Q: What does rev-vdW-DF2+U give for ErFe2Si2 (I4/mmm)?
A: The calculated bandgap energy is 0.0 eV.

Q: What does rev-vdW-DF2 give for Cs2KAuF6 (Fm-3m) (on the lattice of Cs2KCuF6) (remark: doubtful: a missing or small moment may come from starting with too little spin, or none)?
A: The calculated bandgap energy is 0.0 eV.

Q: What does HSE06 give for Ta2NbSi6 (C222)?
A: The calculated bandgap energy is 0.0 eV.

Task: estimate the HISS result for HfNb2Te6 (P-31m).
Answer: calculated bandgap energy 0.0 eV

Task: estimate the LDA result for Li3N (Pm-3m) (uniaxial strain ∥ [001]: +3%).
Answer: calculated bandgap energy 0.9 eV
Experimentally, unstrained Li3N (hexagonal alpha-Li3N, P6/mmm) has a band gap of 2.18 eV (single crystal, optical measurement).

Q: What does GW (G0W0@r2SCAN) give for ZnTlAlSe3Te (P1)?
A: The calculated bandgap energy is 1.6 eV.

Task: estimate the ωB97X result for Mg2ZnO3 (P4/nmm).
Answer: calculated bandgap energy 9.2 eV

Q: What does PBEsol give for CsCuS (Cmcm)?
A: The calculated bandgap energy is 1.5 eV.

Q: What does PBEsol+D3(BJ) give for Mg2SiO4 (Fd-3m) (uniaxial strain ∥ [111]: +1.5%)?
A: The calculated bandgap energy is 4.8 eV.
In the lab, unstrained Mg2SiO4 (forsterite, Pnma) shows an optical gap of 7.5 eV (single crystal, onset of absorption, possibly excitonic, band gap may be higher, optical transmission).

Q: What does HSE06 give for Ga4BAs5 (R3m)?
A: The calculated bandgap energy is 0.6 eV.

Q: What does HSE06 give for NaScS2 (R3m) (at the lattice parameters of NaAlS2)?
A: The calculated bandgap energy is 2.2 eV.

Task: estimate the HSE06 result for Sc3Zn2In (P4/mmm).
Answer: calculated bandgap energy 0.0 eV

Q: What does M06 give for RbZn4P3 (R-3m) (at the lattice parameters of KZn4P3)?
A: The calculated bandgap energy is 1.7 eV.

Q: What does r2SCAN give for Cd2SSe (P63mc)?
A: The calculated bandgap energy is 1.2 eV.

Q: What does optB86b-vdW give for Ba2Au3Ga (Pmm2)?
A: The calculated bandgap energy is 0.0 eV.

Task: estimate the AM05 result for m-HfO2 (under an applied pressure of 4 GPa).
Answer: calculated bandgap energy 4.0 eV
Experiment gives HfO2 (monoclinic, P21/c) at ambient pressure a band gap of 5.8 eV.

Task: estimate the r2SCAN result for In4GaP5 (I-4).
Answer: calculated bandgap energy 1.2 eV
Experimentally, Ga0.2In0.8P (alloy, F-43m) has a band gap of 1.54 eV (single crystal, 300 K, direct, absorption).

Task: estimate the HSE06 result for Ti2CN (Pmma).
Answer: calculated bandgap energy 0.0 eV

Task: estimate the evGW0@r2SCAN result for C (Fd-3m).
Answer: calculated bandgap energy 5.8 eV
Experimentally, it has a band gap of 5.5 eV (diamond, 300 K).

Q: What does B3PW91 give for cubic antiperovskite Ca3GeO (Pm-3m)?
A: The calculated bandgap energy is 0.9 eV.
When Ca3GeO (Imma) is measured, the band gap is 0.8 eV (powder, diffuse reflectance).

Q: What does GFN1-xTB (tight binding) give for anatase (TiO2) ((100) biaxial strain, ε∥ = +2%, ε⊥ = 0)?
A: The calculated bandgap energy is 1.7 eV.
Measurements on unstrained TiO2 (anatase, I41/amd) find a band gap of 3.2 eV.

Task: estimate the HISS result for YPdZn (Cmcm).
Answer: calculated bandgap energy 0.0 eV

Q: What does DD-PBE0+SOC give for CaPbHf2O6 (Imm2)?
A: The calculated bandgap energy is 4.4 eV.

Task: estimate the HSE06 result for La3CaAu (Pm-3m) (at the lattice parameters of Sr3CaAu).
Answer: calculated bandgap energy 0.0 eV

Task: estimate the HSE06 result for InAl3P3As (Pmm2) (at 1.5 GPa).
Answer: calculated bandgap energy 2.1 eV

Q: What does HSE06 give for Mg3ZnSe4 (Amm2) ((010) biaxial strain, ε∥ = +2%, ε⊥ = 0)?
A: The calculated bandgap energy is 3.0 eV.

Q: What does HSE06 give for NiAl (P63/mmc)?
A: The calculated bandgap energy is 0.0 eV.
When NiAl (CsCl structure, Pm-3m) is measured, the band gap is 0 eV (metallic, no gap).

Task: estimate the HISS result for La7In (Fm-3m) (uniaxial strain ∥ [110]: +3%).
Answer: calculated bandgap energy 0.0 eV

Q: What does HISS give for IrRh7 (Fm-3m)?
A: The calculated bandgap energy is 0.0 eV.

Q: What does GAM give for Ga5Al2P3Sb4 (R3m) (under an applied pressure of 6 GPa)?
A: The calculated bandgap energy is 0.0 eV.

Q: What does DD-RSH-CAM give for BaMgTe2 (R3m)?
A: The calculated bandgap energy is 2.3 eV.

Q: What does HSE06 give for TiSnTe4 (P3m1) (+0.75% biaxial strain parallel to (0001))?
A: The calculated bandgap energy is 0.0 eV.